Calculated properties

1. HfCaO₂S (space group P4/mmm): PBEsol ρ_calc 5.588 g/cc, mean nearest-neighbour (NN) spacing 2.302 Å, cell parameter a 4.063 Å, c 5.088 Å, ⟨d⟩ from the Ca site to its 12 NNs 3.128 Å
2. K2TlBiCl6 (space group Fm-3m): PBEsol orientationally averaged effective hole mass (harmonic average) 0.170 m0
3. GeSb₂Se₂Te₂, 2D sheet, in-plane ε_xx = ε_yy = +1.5%: PBEsol calculated direct gap E_g,dir 0.510 eV
4. SnGeSi (space group P3m1), +2.4% [0001] uniaxial strain: MS2 electronic density of states near the Fermi level (within about 0.2 eV) 0.015 states/eV per atom
5. FeCl₂ (space group C2/m): rVV10 (remark: not the ground state) volume 21 A^3/atom [measured: FeCl2 (R-3m): volume = 21.91 Å³/atom (diffraction)]
6. TiZr₂NbO₈ (space group P-4m2): PBEsol (remark: doubtful) electronic density of states near the Fermi level (within about 0.4 eV) 0.305 states/eV per atom, spin polarization around the Fermi energy 34.71 %
7. δ-WN (space group P-6m2), +3% biaxial strain in the (0001) plane, other dimensions held: LDA (remark: doubtful: the k-mesh, or the interpolation on it, may be too coarse) electronic density of states near the Fermi level (within about 0.2 eV) 0.525 states/eV per atom
8. NbP (space group I4₁md): SevenNet-l3i5 (machine-learned potential) incompressibility 193 GPa [measured: bulk modulus = 207 GPa (synchrotron XRD in a diamond anvil cell)]
9. Zr₂HfN₃ (space group C2/m), C2/m-ordered: LDA electronic density of states near the Fermi level (within about 0.4 eV) 0.314 states/eV per atom
10. IrSe₂ (space group P-3m1): PBE+D3(BJ) cell parameter a 3.678 Å, c 4.976 Å, ρ_calc 9.972 g/cc, mean nearest-neighbour (NN) spacing 2.491 Å, minimum first-shell distance around Ir 2.491 Å, maximum first-shell bond length around iridium 2.491 Å
11. RhMg (space group Pm-3m), on the lattice of RhAl: SCAN electronic density of states near the Fermi level (within about 0.2 eV) 0.427 states/eV per atom
12. Ga8P5As3 (space group Pm): PBE+D3(BJ) orientationally averaged effective hole mass (harmonic average) 0.183 m0